{"compound": "Ti2TcPd5", "space_group": "Pmmm", "system": "(112) surface", "method": "r2SCAN", "E_surf [J/m²]": 1.97}
{"compound": "ordered K₀.₅Li₀.₅Sn", "space_group": "P-1, no. 2", "method": "r2SCAN+rVV10", "ρ [g/cm³]": 3.78, "decomposition energy ΔEd (compound minus competing phases) [meV per atom]": 86, "E_coh per atom [eV per atom]": 2.65}
{"compound": "(10-12)-oriented Ca₃CrN₃ surface", "space_group": "P6₃/m, no. 176", "system": "spin polarisation off", "method": "r2SCAN", "E_surf [J/m²]": 1.00}
{"compound": "DyPdSb", "space_group": "Pnma, no. 62", "method": "r2SCAN", "formation enthalpy [eV per atom]": -1.16}
{"compound": "Ir₂SbSn", "space_group": "P-6m2, no. 187", "method": "r2SCAN", "ρ [g/cm³]": 13.34, "decomposition energy ΔEd (compound minus competing phases) [meV per atom]": 27, "E_coh per atom [eV per atom]": 5.28, "DOS at the Fermi level [per eV per atom]": 0.41}
{"compound": "B₃CuNa₂Nd₂O₉", "space_group": "Ima2, no. 46", "method": "r2SCAN", "formation enthalpy [eV per atom]": -2.68}
{"compound": "F₁₂H₁₂KN₃Sn₄", "space_group": "P1, no. 1", "method": "HSEsol", "computed bandgap energy [eV]": 4.64}
{"compound": "PrIrH6", "space_group": "R-3m", "system": "(01-12) surface", "method": "r2SCAN", "remark": "4f levels left out", "VBM depth below vacuum [eV]": 6.30}
{"compound": "CuFeS₂", "space_group": "Pna2₁, no. 33", "method": "HSE06", "computed minimum direct energy gap [eV]": 1.59, "expt.": "CuFeS2 (I-42d): smallest direct gap 0.76 eV (film, spectroscopic ellipsometry)"}
{"compound": "Cd2AlPaO6", "space_group": "P21/c", "method": "r2SCAN", "shear modulus G [GPa]": 70, "Young's modulus [GPa]": 186}
{"compound": "GaTaW8Se3S15", "space_group": "P-3m1", "method": "r2SCAN", "bulk modulus B0 [GPa]": 36}
{"compound": "AlCuLa₂O₆", "space_group": "P2₁/c, no. 14", "method": "r2SCAN", "formation enthalpy [eV per atom]": -2.93}